BaCu3O4 (Cmmm): theory against experiment

Volume: lab: 14.97 Å³/atom (diffraction); 14.80 Å³/atom (diffraction) | calculated: r2SCAN+rVV10 14.65 Å³/atom; PET-OMat-S (machine-learned potential) 15.54 Å³/atom; MACE-MPA-0 (machine-learned potential) 15.64 Å³/atom; DFT (r2SCAN) 14.94 Å³/atom; DFT (PBEsol) 14.71 Å³/atom; BEEF-vdW 15.78 Å³/atom; DFT (LDA) 14.18 Å³/atom; CHGNet 0.3.0 (machine-learned potential) 15.22 Å³/atom; r2SCAN+U+rVV10 14.67 Å³/atom; r2SCAN+U 14.96 Å³/atom; DFT (PBE) 15.49 Å³/atom; N12 14.82 Å³/atom; SevenNet-l3i5 (machine-learned potential) 15.54 Å³/atom; hybrid DFT (HSE06) 15.04 Å³/atom